## Pt3SiGe4 (R3m)
PBEsol results
V/N: 19.2 Å^3/atom

## CaMg5As4 (P-3m1), -1.5% biaxial strain in the (10-10) plane
MACE-MPA-0 (machine-learned potential) results
V/N: 22.4 Å^3/atom

## Nb2TaMo3 (P2/m)
r2SCAN results
heat of formation: -0.09 eV per atom

## In2LuAlSe5S (P1)
r2SCAN results
me*: 0.15 m_e

## TiMo5 (P4/mmm)
BLYP results
computed energy gap: 0.00 eV

## scheelite-type BaWO4 (I41/a), pressure: 4.5 GPa
r2SCAN results
remark: without LO-TO splitting
highest phonon wavenumber at q = 0 (without LO–TO splitting): 951 cm^-1
observed: BaWO4 (scheelite, I41/a) at ambient pressure: highest zone-centre phonon = 926 cm⁻¹ (single crystal, 300 K, Raman scattering)

## AlInO2Cl2 (Pmm2)
vdW-DF3-opt1 results
me*: 0.39 m_e

## TiMo2SiC2 (P63/mmc)
PBEsol results
V/N: 11.5 Å^3/atom

## HfMoNiSi2 (I-4m2)
GAM results
remark: doubtful: the cell is unstable against strain in DFT
single-crystal elastic constant C11: 223.9 GPa
single-crystal elastic constant C12: 242.5 GPa
single-crystal elastic constant C13: 151.6 GPa
single-crystal elastic constant C33: 376.4 GPa
single-crystal elastic constant C44: 108.7 GPa

## KYS2 (P-3m1)
PET-OMat-S+D3(BJ) (machine-learned potential) results
V/N: 25.5 Å^3/atom
observed: KYS2 (R-3m): volume = 25.54 Å³/atom (293 K, diffraction)

## Na2Ga2S3Se (C2)
HISS results
transverse acoustic velocity vT in polycrystalline form: 2.178 km/s
Debye temperature derived from elastic moduli: 253.7 K

## Sr2Al3 (Fdd2)
PBEsol results
V/N: 27.0 Å^3/atom

## Lu2B3C (Imm2)
r2SCAN results
ρ: 10.45 g/cm3
⟨dNN⟩: 2.042 Å
lattice constant a: 3.112 Å
cell parameter along the b axis: 7.472 Å
c-axis length: 5.391 Å
mean Lu-site bond distance (CN = 12): 2.592 Å

## TaNbSi3C5 (P3m1), pressure: 4.5 GPa
PBEsol results
electrical resistivity at 300 K: 144.2 uOhm cm

## RbBa2TaO5 (Immm), -1.6% biaxial strain in the (010) plane
r²SCAN+D3(BJ) results
E(ε) − E(0): 6.109 meV atom⁻¹
half-trace of the in-plane stress tensor (compression negative): -3.540 GPa

## Ti4ZrRh (P4/mmm)
PET-OMat-S (machine-learned potential) results
VRH shear modulus G: 40.17 GPa
aggregate Young's modulus Y (VRH): 107.6 GPa
single-crystal elastic constant C11: 172.5 GPa
single-crystal elastic constant C12: 80.30 GPa
single-crystal elastic constant C13: 94.64 GPa
single-crystal elastic constant C33: 126.1 GPa

## ZrRhNiGa (F-43m)
r²SCAN+rVV10 results
heat of formation: -0.69 eV per atom

## Si7C (Pm)
optB88-vdW results
near-Fermi-level density of states (DOS, window half-width ≈ 0.2 eV): 0.060 states/eV per atom

## Zn5CdS4Te2 (Cm)
AK13 results
remark: doubtful
hole conductivity effective mass (directional harmonic mean): 0.666 m_e

## Ba4CdTe5 (I4/mmm)
PET-OMat-S (machine-learned potential) results
VRH shear modulus G: 14.74 GPa
aggregate Young's modulus Y (VRH): 37.57 GPa
single-crystal elastic constant C11: 45.58 GPa
single-crystal elastic constant C12: 23.38 GPa
single-crystal elastic constant C13: 13.51 GPa
single-crystal elastic constant C33: 57.85 GPa

## Zr2CrZn3 (R-3m)
MACE-MPA-0 (machine-learned potential) results
V/N: 16.6 Å^3/atom

## ZrTe4 (P4/mcc)
HSE06 results
computed energy gap: 0.00 eV

## B5N2SbPAs (Cm)
r²SCAN+SOC results
remark: doubtful: the cell and its end members may not have kept one structure
B5N2P2As–B5N2Sb2As mixing energy (Cm endmembers as reference): 15.84 meV atom⁻¹

## RbIBr (C2/m)
PBEsol results
V/N: 44.0 Å^3/atom